LaLuO3 (Pnma), (100) surface, 5.9 Å film
functional: DFT (LDA)
calculated band-gap energy: 2.99 eV
observed: bulk LaLuO3 (perovskite, Pnma): optical gap 5.6 eV

sodium lithium niobium oxide NaLiNb$_{2}$O$_{6}$ (R3)
functional: DFT-r2SCAN
calculated widest gap in the density of states around E$_{F}$: 3.546 eV
calculated HOMO-LUMO gap: 3.546 eV

tin germanide SnGe$_{3}$ (P-4m2)
functional: rVV10
volume per atom: 27.5 A^3/atom

3C-SiC (F-43m), (110) surface, 6.2 Å film, hydrogen-capped
functional: DFT (LDA)
γ (relative to bulk and molecular H$_{2}$): -0.233 J m⁻²

barium lead titanium oxide BaPbTi$_{2}$O$_{6}$ (R3m)
functional: DFT-PBEsol
remark: doubtful: the cell and its end members may not have kept one structure
ΔH$_{mix}$ relative to BaTiO$_{3}$ (R3m) and PbTiO$_{3}$ (R3m): 0.837 meV/atom

Sn$_{2}$SiGe$_{3}$ (Cm), (010) face, film thickness: 4.2 Å, termination: H
functional: DFT-PBEsol
γ (relative to bulk and molecular H$_{2}$): 0.340 J m⁻²

HfZr2N3 (C2/m)
functional: optB88-vdW
near-Fermi-level density of states (DOS, window half-width ≈ 0.4 eV): 0.313 states/eV per atom

Ag3AsO4 (P-43n), Sn substituting for As, 1 in 4
functional: rev-vdW-DF2
remark: doubtful
near-Fermi-level density of states (DOS, window half-width ≈ 0.4 eV): 0.232 states/eV per atom

In$_{3}$NAs$_{2}$ (P3m1), neutral nitrogen antisite on the arsenic site (N$_\text{As}$) (site 2 of 2), 24-atom host supercell
functional: DFT (LDA)
near-Fermi-level density of states (DOS, window half-width ≈ 0.4 eV): 0.150 states/eV per atom

hcp Al (P63/mmc), (10-10) surface, 7.4 Å film
functional: PW91
remark: doubtful: it includes the strain energy of another functional's geometry
surface energy: 0.78 J m⁻²
observed: Al (fcc, Fm-3m): mean surface energy 1.14 J/m²

copper sulfide CuS$_{2}$ (Pnnm)
functional: DFT-PBE
unit-cell parameter a: 4.719 angstrom
unit-cell parameter b: 5.860 angstrom
unit cell dimension c: 3.628 angstrom
ρ: 4.226 g/cc
mean nearest-neighbour (NN) spacing: 2.176 angstrom
average S nearest-neighbor distance: 2.034 angstrom
observed: CuS2 (pyrite type, Pa-3): density 4.24 g/cm³

CaHfO$_{2}$F$_{2}$ (R3m)
functional: DFT-PBE
volume per atom: 12.5 A^3/atom

zirconium chloride ZrCl$_{4}$ (P2/c), neutral chlorine vacancy (V$_\text{Cl}$) (2-fold site), supercell of 30 atoms, under zirconium-rich conditions
functional: PBE+D3(BJ)
formation energy E$_{f}$: 1.42 eV

LiBC (P6$_{3}$/mmc)
functional: HSE06@PBE
calculated widest gap in the density of states around E$_{F}$: 1.766 eV
calculated HOMO-LUMO gap: 1.766 eV

SnGeSi (P3m1), (11-20) face, film thickness: 8.3 Å, termination: H
functional: optB86b-vdW
E$_{vac}$ − E$_{CBM}$: 3.62 eV

LiOsO3 (R-3c), (11-20) surface, 5.1 Å film
functional: DFT-PBEsol
vacuum work function: 5.08 eV

barium cadmium iron oxide Ba$_{3}$CdFe$_{2}$O$_{6}$ (C2/m)
functional: vdW-DF-cx
volume per atom: 15.8 A^3/atom

scandium tantalum hydride ScTaH$_{2}$ (Pmmm), neutral carbon interstitial defect (C$_\text{i}$), 32-atom simulation cell, with respect to the elemental phases
functional: DFT-PBEsol
formation energy E$_{f}$: 0.23 eV

tungsten molybdenum nitride WMoN$_{2}$ (Pnnm)
functional: DFT-PBE
lowest zone-center optical phonon frequency (negative if imaginary): -144.9 cm^-1

KO$_{3}$Cl (Pnma), (100) face, 13.8 Å thick film
functional: HSE06@PBE
calculated band-gap energy: 6.91 eV
observed: bulk KO3Cl (P21/m): band gap 8.0 eV (reflection and photoemission yield spectra)

Bi$_{2}$BrI$_{5}$ (Cm), 2D slab, layer count 1
functional: r²SCAN+rVV10
calculated band-gap energy: 2.91 eV

fluorite-type CoSi$_{2}$, (111) face, 15.3 Å thick film
functional: DFT-PBEsol
vacuum work function: 5.16 eV
observed: CoSi2 (Fm-3m): work function 4.55 eV (polycrystal)

Ag2GeS3 (Cmc21)
functional: DFT-r2SCAN
volume per atom: 22.4 A^3/atom
observed: volume 22.06 Å³/atom (diffraction)

niobium oxide NbO$_{2}$ (I4$_{1}$/a), neutral niobium vacancy (V$_\text{Nb}$), supercell of 24 atoms, under oxygen-rich conditions
functional: MACE-MPA-0 (machine-learned potential)
formation energy E$_{f}$: -5.52 eV

intermetallic AuCu$_{2}$Sn (Amm2)
functional: DFT-PBE
unit-cell parameter a: 4.352 angstrom
unit-cell parameter b: 5.948 angstrom
unit cell dimension c: 10.24 angstrom

BiSbSeTe2 (R3m)
functional: r²SCAN+D3(BJ)
electron effective mass: 0.17 m_0

Ta$_{2}$W$_{2}$CN (P2/m), neutral tantalum interstitial (Ta$_\text{i}$), 24-atom host supercell
functional: DFT-PBEsol
largest displacement magnitude among host-lattice atoms: 1.746 angstrom

In3P2As (Imm2), (010) surface, 12.6 Å film
functional: PET-OMAD-S (machine-learned potential)
surface energy: 0.68 J m⁻²

Pb$_{3}$STe$_{2}$ (I4/mmm), (100) face, 4.5 Å thick film
functional: DFT (LDA)
E$_{vac}$ − E$_{CBM}$: 3.77 eV

hafnium tantalum silicide HfTaSi$_{2}$ (R-3m), (11-20) face, 3.7 Å thick film
functional: DFT-PBE
calculated band-gap energy: 0.00 eV

indium aluminum nitride InAl$_{5}$N$_{6}$ (Cm), neutral aluminum vacancy (V$_\text{Al}$) (site 1 of 5), 36-atom host supercell
functional: DFT (LDA)
total spin magnetic moment of the cell: 2.999 Bohr magnetons
largest atomic spin magnetic moment: 0.215 Bohr magnetons

intermetallic CaZn$_{5}$ (P6/mmm)
functional: DFT-PBEsol
unit-cell parameter a: 5.299 angstrom
unit cell dimension c: 4.148 angstrom
ρ: 6.042 g/cc
mean nearest-neighbour (NN) spacing: 2.657 angstrom
mean nearest-neighbour (NN) distance of zinc for a coordination number of 6: 2.592 angstrom
observed: a = 5.4, c = 4.22 Å (Zn5Ca type)